Calculated properties

* LaIrCu (Imma, No. 74): DFT (r2SCAN) electron-phonon coupling constant λ 0.423, electrons' mean free path at 300 K 4.706 nm
* Li2CuPS4 (I-4): DFT-PBEsol elastic Debye temperature 338.1 K
* Cd$_{4}$SSe$_{3}$ (Pm, No. 6): hybrid DFT (HSE06) computed band gap 1.64 eV
* TiPdGe (P$\bar{6}$2m, No. 189): HISS density of states within about 0.2 eV of the Fermi level 0.209 states/eV per atom
* Pb$_{2}$Zn$_{2}$S$_{3}$Te (P3m1, No. 156): WC (remark: doubtful: the gap is so narrow that the bands may be inverted) mean electron mass 0.41 electron masses
* Sc$_{3}$CoIn$_{2}$ (P4/mmm, No. 123), biaxially strained by +2.4% in the (110) plane: hybrid DFT (HSE06) computed band gap 0.00 eV
* LiAgAl2Se4 (I-42m): DFT (r2SCAN) lattice constant a 5.541 Å, lattice constant c 12.36 Å, density 4.243 g/cm³, mean distance to the nearest neighbour 2.455 Å, shortest distance from Al to its first shell of neighbours 2.411 Å, longest distance from Al to its first shell of neighbours 2.411 Å
* KRbAgRhF6 (F-43m): OFR2 energy of formation -2.03 eV per atom
* Pb3O4 (Pbam), +3% uniaxial strain along [010]: DFT (r2SCAN) longest distance from O to its first shell of neighbours 2.560 Å, mean transverse strain -0.557 %
* NbW$_{2}$ (Fd$\bar{3}$m, No. 227): DFT-PBEsol volume 17.1 Å³ per atom
* NbN (I4$_{1}$md, No. 109), +2.4% biaxial strain parallel to (001), zero out-of-plane strain: DFT-PBEsol (remark: doubtful) mean electronic relative permittivity 27.18, long-wavelength refractive index (mean over directions) 5.213
* MgLaCu$_{2}$ (Fm$\bar{3}$m, No. 225), biaxially strained by +1.2% in the (111) plane: DFT (r2SCAN) (remark: doubtful) energy relative to the unstrained cell -0.517 meV/atom
* WGe$_{2}$ (I4/mmm, No. 139): BLYP lowest optical phonon at the zone centre (negative if imaginary) 139.0 cm⁻¹
* La$_{3}$In$_{2}$ (Immm, No. 71), biaxially strained by -3.6% in the (010) plane: HSEsol+SOC density of states within about 0.2 eV of the Fermi level 0.583 states/eV per atom, energy relative to the unstrained cell 21.79 meV/atom, mean in-plane stress, positive in tension -3.244 GPa
* KNbO3 (Amm2), -2.4% biaxial strain in the (001) plane: revTPSS volume 12.8 Å³ per atom [measured: unstrained KNbO3 (Amm2): volume 12.94 Å³/atom (diffraction)]
* CaCoAlSi$_{2}$ (I$\bar{4}$m2, No. 119): mBEEF computed band gap 0.00 eV